Q: What does BLYP give for Cs5P5Se12 in P-4?
A: The calculated energy band gap is 1.4 eV.
When it is measured, the optical gap is 2.17 eV (approximate absorption edge).

Task: estimate the HSE result for hexagonal phosphorus pentoxide.
Answer: calculated energy band gap 7.8 eV
Experiment gives P4O10 (amorphous) an optical gap of 8.6 eV (UV absorption edge).

Q: What does revPBE give for α-molybdenum trioxide (remark: it relaxed far from the starting structure)?
A: The unit cell dimension a is 18.856 Å, the cell length b is 3.671 Å and the unit-cell parameter c is 4.008 Å.
Experiment gives it a = 13.853, b = 3.696, c = 3.961 Å (293 K, diffraction, on the paper's own axes).

Task: estimate the HSE result for Mn2Al3Si3O14H3 in #11.
Answer: calculated direct band gap 5.19 eV

Task: estimate the HSEsol result for lawrencite (ferrous chloride) in #166.
Answer: calculated direct band gap 3.35 eV

Task: estimate the optB88-vdW result for copper aluminate spinel.
Answer: magnetization M 0.1 μ_B/atom

Task: estimate the revPBE result for β-potassium hexafluoroaluminate.
Answer: unit cell dimension a 13.872 Å and unit-cell parameter c 8.905 Å

Task: estimate the GGA-PBE result for n = 2 Ruddlesden–Popper Ti2Sr3O7.
Answer: unit cell dimension a 3.932 Å and unit-cell parameter c 20.469 Å
In the lab, it shows a = 3.899, c = 20.31 Å (X-ray and neutron powder diffraction).

Task: estimate the GGA-PBEsol result for rhombohedral antimony in #166.
Answer: average volume per atom 30 Å^3/atom
As measured, it has a volume of 29.99 Å³/atom (78 K, diffraction).

Task: estimate the HSE result for Pb4B2O10S in #14.
Answer: average volume per atom 15 Å^3/atom
When it is measured, the volume is 14.55 Å³/atom (294 K, diffraction).

Q: What does revPBE+D3 give for szomolnokite (FeSO4·H2O) in C2/c (remark: D3 may have made this false)?
A: The average volume per atom is 10 Å^3/atom.
When FeSO4·H2O (C2/c) is measured, the volume is 10.12 Å³/atom (298 K, diffraction).

Task: estimate the revTPSS result for ZnAs in Pbca.
Answer: formation energy -0.1 eV per atom

Q: What does GGA-PBE give for cubic barium fluoride?
A: The formation energy is -3.9 eV per atom.
Experiment gives it a formation enthalpy of -286.9 kcal/mol (single crystal, 298 K).

Q: What does rVV10 give for cadmium metasilicate in #14?
A: The formation energy is -2.2 eV per atom.
Experiment gives it a formation enthalpy of -1189 kJ/mol (monoclinic, 298 K).

Q: What does HSE give for Ba4NaSb3O12 in #229?
A: The formation energy is -2.2 eV per atom.

Q: What does vdW-DF3-opt2 give for lutetium nickel borocarbide in #139?
A: The magnetization M is 0.0 μ_B/atom.